First-principles data

## cubic BaZrO$_{3}$ (Pm-3m), [001], [110] shear strain component = +0.75%
DFT-PBE results
mean distance to the closest neighbouring atom: 2.286 Å
distance from zirconium to the closest atom in its first coordination shell: 2.112 Å
maximum first-shell bond length around zirconium: 2.112 Å

## Ba$_{2}$TiSnO$_{6}$ (I4/mmm), fixed Sr$_{2}$TiSnO$_{6}$ cell
r²SCANh results
calculated minimum direct band gap: 4.864 eV

## YLuO3 (P3m1), -2% biaxial strain in the (0001) plane
DFT-r2SCAN results
calculated band-gap energy: 4.88 eV

## VPtTe$_{4}$ (P2/m)
rVV10 results
net magnetic moment μ: 0.26 μ_B/atom

## Pb$_{2}$HfZrO$_{6}$ (P4mm)
mBJ results
CBM effective mass: 0.37 m0

## Nb$_{7}$Co$_{6}$ μ phase, +0.75% isotropic strain within the (0001) plane
DFT-r2SCAN results
N(E) within ~0.4 eV of E$_{F}$: 1.027 states/eV per atom

## 3R-MoSe$_{2}$, (0001) biaxial strain, ε$_{∥}$ = +2%, ε$_{⊥}$ = 0
GFN1-xTB (tight binding) results
remark: doubtful: it relaxed to a cell whose proportions differ from the given one's by over 8%
calculated minimum direct band gap: 1.027 eV
measured: unstrained MoSe2 (P63/mmc): smallest direct gap 1.54 eV (spectroscopic ellipsometry)

## CaTiMoO$_{6}$ (P312), uniaxial strain ε = -1% along [0001]
DFT-r2SCAN results
E$_{strain}$: 0.515 meV atom⁻¹
uniaxial stress (tension positive): -0.985 GPa

## HgInAl (F-43m)
DFT-PBEsol results
volume per atom: 23.7 Å³/atom

## ZrMoN$_{2}$ (P-3m1), under 7.5 GPa
DFT-PBEsol results
calculated band-gap energy: 0.00 eV

## matlockite-type CaHBr, +2% isotropic strain within the (001) plane
revPBE+D3(BJ) results
calculated band-gap energy: 3.80 eV

## LiAgO (R3m)
DFT-PBE results
volume per atom: 12.3 Å³/atom

## Al$_{2}$AsSb (P3m1), -3% isotropic strain within the (0001) plane
HSE06@PBE results
calculated minimum direct band gap: 1.192 eV

## MnPd (R-3m)
PET-OMat-S (machine-learned potential) results
remark: not the ground state
volume per atom: 15.1 Å³/atom
measured: MnPd (P4/mmm): volume 14.84 Å³/atom (diffraction)

## SnS$_{2}$, nanosheet
DFT-PBEsol results
average in-plane Young's modulus Y$_{2D}$: 70.20 N/m

## Ga$_{2}$TeSe (P6$_{3}$mc), -3% isotropic strain within the (0001) plane
PET-MAD-S 1.6+D3(BJ) (machine-learned potential) results
wavenumber of the lowest-lying optical phonon at the Brillouin zone centre (negative if imaginary): 17.64 cm⁻¹

## Ti$_{4}$Co$_{5}$Ni (P4/mmm)
DFT-r2SCAN results
N(E) within ~0.2 eV of E$_{F}$: 0.726 states/eV per atom
near-E$_{F}$ spin polarization: -3.56 %
largest atomic spin magnetic moment: 1.617 μ_B

## WMo (P2/m), +1% isotropic strain within the (001) plane
DFT-PBEsol results
maximum first-shell bond length around molybdenum: 2.751 Å
(001) out-of-plane strain: -0.841 %

## MnFeSe$_{2}$ (P-4m2)
rev-vdW-DF2 results
calculated band-gap energy: 0.00 eV

## RuPO3, sheet
DFT-PBE results
calculated band-gap energy: 0.00 eV

## YGaP$_{2}$ (P3m1)
PET-OMat-S (machine-learned potential) results
wavenumber of the lowest-lying optical phonon at the Brillouin zone centre (negative if imaginary): 23.60 cm⁻¹

## K$_{2}$BaSi$_{4}$ (Ima2), uniaxial strain ε = +2.4% along [010]
CHGNet 0.3.0 (machine-learned potential) results
E$_{strain}$: 0.479 meV atom⁻¹
uniaxial stress (tension positive): 0.200 GPa

## Ba2HfZrTe6 (P-3m1), at 1 GPa
DFT-PBE results
change in cell volume: -2.944 %

## SrI2 (Pnma), +0.75% uniaxial strain along [100]
DFT-PBE results
volume per atom: 45.1 Å³/atom
measured: unstrained SrI2 (Pnma): volume 42.38 Å³/atom (diffraction)

## MgZnBr$_{4}$ (P2/m)
MACE-MPA-0+D3(BJ) (machine-learned potential) results
remark: without LO-TO splitting
highest optical phonon frequency at Γ: 280 cm⁻¹

## Pt$_{5}$Se$_{4}$ (P2$_{1}$/c)
DFT-PBEsol results
volume per atom: 18.4 Å³/atom
measured: volume 18.35 Å³/atom (diffraction)

## K$_{2}$AgCoF$_{6}$ (Fm-3m), +0.5% isotropic strain within the (001) plane
DFT-PBE results
remark: doubtful: the cell may not be fully relaxed
mean distance to the closest neighbouring atom: 2.207 Å
distance from silver to the closest atom in its first coordination shell: 2.307 Å
maximum first-shell bond length around silver: 2.345 Å
(001) out-of-plane strain: -0.443 %

## CdSc$_{2}$PbO$_{6}$ (P-6m2)
MACE-MPA-0 (machine-learned potential) results
wavenumber of the lowest-lying optical phonon at the Brillouin zone centre (negative if imaginary): -178.2 cm⁻¹

## SnO, nanosheet, uniaxial ε = +1.2% along the shortest lattice translation
PET-OMAD-S (machine-learned potential) results
E$_{strain}$: -0.013 meV atom⁻¹
in-plane uniaxial stress (+ tensile, − compressive): -0.013 N/m

## Au$_{4}$In$_{3}$Sn (Pmm2), +1.5% isotropic strain within the (010) plane
DFT-PBE results
calculated band-gap energy: 0.00 eV

## MnTiO$_{2}$Br$_{2}$, nanosheet
DFT-PBEsol results
largest atomic spin magnetic moment: 3.910 μ_B

## W2Mo (P-3m1), +1.5% biaxial strain in the (0001) plane, other dimensions held
EAM (force field) results
remark: without LO-TO splitting
highest optical phonon frequency at Γ: 230 cm⁻¹